Calculated properties

According to HSE06, LiO2Tb (R-3m) (remark: 4f levels left out) has a calculated band gap Eg of 5.93 eV.
At the PBE level, Cs2HfP2 (Ibam) shows a net magnetic moment μ of 0.00 μ_B/atom.
According to r2SCAN+rVV10, NaInPo2 (Pna21) has a ρ of 5.69 g/cc and an E_coh of 2.66 eV per atom.
At the r²SCAN level, Ca2FP (P2_1/c) shows a ΔHf of -2.42 eV per atom.
At the r²SCAN level, BaPdSn3 (I4mm) shows a net magnetic moment μ of 0.00 μ_B/atom.
At the a learned potential, harmonic, on a structure that the potential relaxed and DFT didn't level, F4MoN4Si3 (R3m) shows a lowest zone-center optical phonon frequency (MLIP, imaginary shown as negative) of -33 cm^-1, a MLIP highest zone-center phonon frequency without the non-analytical correction of 1082 cm^-1, a lowest phonon frequency at cell-doubling wavevectors from a machine-learning potential (negative if imaginary) of -33 cm^-1, a largest imaginary phonon frequency from a machine-learning potential (given as negative, 0 if none) of -33 cm^-1 and a highest phonon frequency from a machine-learned interatomic potential of 1083 cm^-1.
According to r2SCAN+U, Ba2FeO4 (P2_1/c) has a site magnetic moment (max.) of 3.01 Bohr magnetons, a saturation magnetization of 0.00 T and a ferromagnetic stabilization energy relative to the lowest competing magnetic order of -5 meV per magnetic atom.
At the r²SCAN level, SrBeGe2S6 (I4/mcm) shows an average volume per atom of 25.1 A^3/atom.
According to r²SCAN, MgSnY (I4/mmm) has a bulk modulus K of 61 GPa.
According to PBE, HfGa3 (I4/mmm) has an average volume per atom of 17.3 A^3/atom.
At the r²SCAN level, CoMnO5Sr2 (Pmc2_1) shows a ρ of 5.18 g/cc, a ΔE vs. competing phases of 42 meV per atom and an E_coh of 5.24 eV per atom.
According to r2SCAN+U, As2Co5O12 (P-1) has a ρ of 5.00 g/cc and a ΔE vs. competing phases of 86 meV per atom.
At the r2SCAN+rVV10 level, BaRhSi (P4/nmm) shows a ρ of 5.32 g/cc and an E_coh of 5.12 eV per atom.
According to r²SCAN, MnNi2Si (Pmmn) has a net magnetic moment μ of 1.07 μ_B/atom.
According to r2SCAN+U, Pb2NiWO6 (Fm-3m) has a site magnetic moment (max.) of 1.72 Bohr magnetons, a saturation magnetization of 0.00 T and a ferromagnetic stabilization energy relative to the lowest competing magnetic order of -13 meV per magnetic atom.
According to r²SCAN, RhPb2 (I4/mcm) has an average volume per atom of 22.2 A^3/atom. Experiment gives RhPb2 (I4/mcm) a volume of 21.64 Å³/atom (diffraction).
According to HSE06, ClLuO (R-3m) has a calculated direct band gap of 6.43 eV, a ρ of 6.21 g/cc and a ΔE vs. competing phases of -82 meV per atom.
At the r2SCAN+rVV10 level, Cd5Cs4Cu2Se8 (I222) shows an average volume per atom of 29.1 A^3/atom.
According to r2SCAN+U, tetragonal Cr2NiO4 has a net magnetic moment μ of 0.14 μ_B/atom. Experiment gives it a saturation moment per atom of 0.04286 μB (distorted spinel, powder, magnetization).
At the DD-RSH-CAM with spin-orbit coupling level, Al2Cs3F9 (R3m) shows a calculated band gap Eg of 13.33 eV.
At the PBE level, TiFe2As (I4/mmm) shows a net magnetic moment μ of 0.00 μ_B/atom.
At the r2SCAN+rVV10 level, TcOCl2·2H2O (I222) shows a ΔHf of -1.11 eV per atom.
According to r²SCAN, BaMgPb (P4/nmm) has a ρ of 5.98 g/cc, an E_coh of 2.83 eV per atom and a D(EF) of 0.08 per eV per atom.
According to r²SCAN, wurtz-kesterite GeLi2Se4Zn has a ρ of 4.14 g/cc, a ΔE vs. competing phases of -19 meV per atom and an E_coh of 3.24 eV per atom. Experiment gives it a density of 4.193 g/cm³ (monoclinic, calculated from X-ray cell).
According to PBE, fluorite-type Al2Pt has a ΔHf of -0.88 eV per atom. When Al2Pt (Fm-3m) is measured, the formation enthalpy is -252 kJ/mol (quoted from the de Boer and Pretorius compilations).
At the r²SCAN level, β-Li3O4P (Pmn2_1) shows a net magnetic moment μ of 0.00 μ_B/atom.
According to r²SCAN, K5ZnAs2Br (P3m1) has a ρ of 2.51 g/cc, a ΔE vs. competing phases of 30 meV per atom and an E_coh of 2.29 eV per atom.
At the PBE level, Cl2Mn (C2/m) shows a ΔHf of -1.09 eV per atom. In the lab, Cl2Mn (CdCl2 type, R-3m) shows a formation enthalpy of -115.2 kcal/mol (298 K).
According to PBE, AsCrFe (P-62m) has a calculated band gap Eg of 0.00 eV. Experimentally, it has a band gap of 0 eV (metallic, no gap).
At the r2SCAN+rVV10 level, Hg4O3Br (P-1) shows a net magnetic moment μ of 0.00 μ_B/atom.
At the r²SCAN level, Ga3LiSc2 (P6_3/mmc) shows a ΔHf of -0.51 eV per atom.
According to r²SCAN, CaO2Tl2 (R-3m) has a ρ of 8.14 g/cc and an E_coh of 4.09 eV per atom.